| Crystal | Space group | System | Theory | Remark | Result | experiment |
|---|---|---|---|---|---|---|
| germanium disulfide | I-42d, #122 | - | PBEsol | - | mean atomic volume 23 Å^3/atom | volume = 22.88 Å³/atom (diffraction) |
| PdNiCuTa | P21/m, #11 | periodic 1/1 multilayer | PET-OMat-S (machine-learned potential) | - | bulk modulus B0 193 GPa | - |
| Zn2Ca3Sr3 | Pmmm, #47 | periodic 1/1 multilayer | r²SCAN | - | mean atomic volume 38 Å^3/atom | - |
| MnCuNaSe2 | P3m1, #156 | - | PBEsol | - | formation energy from the elements -0.5 eV/atom | - |
| Pb2MgCaP4 | I-4, #82 | periodic 1/1 multilayer | r²SCAN | - | mean atomic volume 29 Å^3/atom | - |
| RuTa5 | C2/m, #12 | - | SCAN | doubtful: it includes the strain energy of another functional's geometry | formation energy from the elements -0.2 eV/atom | - |
| CoSnPb | P4/nbm | 2 + 2 superlattice | PBEsol | - | mean atomic volume 19 Å^3/atom | - |
| SnCo2Mn4Si | P-4m2, #115 | periodic 2/2 multilayer | PBEsol | doubtful | mean atomic volume 12 Å^3/atom | - |
| Ni3GeTe2 | - | two-dimensional crystal, parallel bilayer, Te-on-Te stacking | HSE06+D3(BJ) | - | calculated band gap Eg 0.0 eV | - |
| ZnRbAs | P63/mmc, #194 | - | HSE06 | - | average electron effective mass 0.09 m_e | - |
| RhAuCd2In2 | P4/mmm | 4 + 4 superlattice | PET-MAD-S 1.6 (machine-learned potential) | - | mean atomic volume 22 Å^3/atom | - |
| MgCaSrH6 | P3m1, #156 | periodic 1/1 multilayer | LDA | - | mean atomic volume 11 Å^3/atom | - |
| rocksalt indium arsenide | - | - | GFN1-xTB (tight binding) | - | mean atomic volume 20 Å^3/atom | InAs (F-43m): volume = 27.79 Å³/atom (diffraction) |
| A15 V3Pd | Pm-3n | - | LDA+SOC | - | DOS within ~0.4 eV of EF 1.388 states/eV per atom | - |
| CoIrSc2 | Fm-3m, #225 | - | PBEsol | - | magnetization M 0.1 μ_B/atom | - |
| Pt2FeW | P4/mmm, #123 | - | PET-OMat-S (machine-learned potential) | - | shear modulus (VRH average) 114.1 GPa; E_Hill 292.6 GPa; C11 445.3 GPa; C12 64.26 GPa; C13 160.4 GPa; C33 352.4 GPa | - |
| Co4NbMn | Pmma, #51 | periodic 2/2 multilayer | PBEsol+DMFT | - | long-time d-shell moment in the paramagnet (maximum over sites) 3.570 μ_B; maximum equal-time d-shell moment 3.729 μ_B | - |
| wolframite-type MgWO4 | P2/c | - | r²SCAN | doubtful | hole effective mass (harmonic mean over directions) 3.671 m_e | - |
| Hf3N | R-3c, #167 | - | SevenNet-l3i5 (machine-learned potential) | - | formation energy from the elements -1.0 eV/atom | - |
| Y2CuInC | P4/mmm | - | HSE12s | - | DOS within ~0.4 eV of EF 0.511 states/eV per atom | - |
| Y2SrSe2S2 | P2/m, #10 | periodic 1/1 multilayer | WC | doubtful | hole effective mass (harmonic mean over directions) 0.538 m_e | - |
| Ti2PbBaO6 | P4mm, #99 | periodic 1/1 multilayer | HSE06 | - | mean atomic volume 13 Å^3/atom | - |
| Pd3Cu2Sb | Cmmm | - | PBEsol | - | S-wave velocity of the polycrystalline material 2.225 km s⁻¹; ΘD (elastic) 305.6 K | - |
| Ni2Au | P-3m1 | - | OFR2 | - | DOS within ~0.4 eV of EF 1.167 states/eV per atom; electron spin polarization in an energy window around EF -65.19 %; highest spin magnetic moment among all atomic sites 0.649 μ_B | - |